Simulation summary

Q: What does PW91 give for hexagonal Cs2S (P6_3/mmc, #194)?
A: The volume per atom is 38.9 Å³ per atom.
In experiments on Cs2S (Pnma), the volume is 39.93 Å³/atom (diffraction).

Q: What does SCAN give for tetragonal LaPbAlTiO6 (P4_2/mmc, #131)?
A: The computed band-gap energy is 2.55 eV.

Q: What does PET-OMat-S (machine-learned potential) give for tetragonal Ba2SnVO6 (P4/mmm, #123)?
A: The volume per atom is 13.8 Å³ per atom.

Q: What does LDA give for orthorhombic MgZnO2 (Pmc2_1, #26) (-1.6% uniaxial strain along [100])?
A: The electron band mass is 0.27 m0.

Task: estimate the LDA result for tetragonal AgAuSb (P4/nmm, #129) (on the lattice of MnAuSb) (remark: doubtful).
Answer: electronic DOS in a window of about ±0.4 eV centered on the Fermi energy 0.350 states/eV per atom

Q: What does MACE-MPA-0 (machine-learned potential) give for Al2AsSb (P-4m2) (P-4m2 order)?
A: The volume per atom is 26.4 Å³ per atom.

Q: What does r2SCAN give for monoclinic Nb3W3C5 (Cm, #8) (+1.6% biaxial strain in the (001) plane, other dimensions held)?
A: The computed band-gap energy is 0.00 eV.

Q: What does PBE+D3(BJ) give for monoclinic MoReS3Se (Pm, #6) (+2% biaxial strain in the (001) plane)?
A: The cell parameter a is 5.596 Å, the b lattice parameter is 3.198 Å, the lattice parameter c is 12.15 Å, the ρ_calc is 6.982 g cm⁻³, the ⟨d_NN⟩ is 2.411 Å and the shortest S–X distance (X in the first shell) is 2.367 Å.

Task: estimate the PET-OMAD-S (machine-learned potential) result for HfV2Si6 (C222).
Answer: G_H 115.6 GPa, Hill Young's modulus E_H 279.6 GPa, Poisson's ratio from the Hill-averaged bulk and shear moduli 0.209, aggregate compressional wave velocity V_P 7.188 km s⁻¹, v_t (polycrystal) 4.359 km s⁻¹ and Debye temperature from elastic constants 600.6 K

Q: What does r2SCAN give for calcite-type SrCO3 (R-3c, #167) (-3% uniaxial strain along [1-100])?
A: The computed band-gap energy is 5.29 eV.

Q: What does PBE+D3(BJ) give for ilmenite-type MgGeO3?
A: The computed direct gap E_g,dir is 4.123 eV.
Experimentally, MgGeO3 (Pbca) has an optical gap of 5.68 eV (polycrystal, 295 K, diffuse reflectance).

Task: estimate the PBEsol result for orthorhombic HfZrTi2O8 (Pmm2, #25).
Answer: volume per atom 9.9 Å³ per atom